{"compound": "orthorhombic YbCl2 (ytterbium(II) chloride)", "space_group": "Pbca", "method": "rev-vdW-DF2", "unit-cell edge length a [Å]": 6.611, "length of lattice vector b [Å]": 12.873, "lattice parameter c [Å]": 6.884, "experiment": "a = 6.7, b = 13.18, c = 6.96 Å (diffraction, on the paper's own axes)"}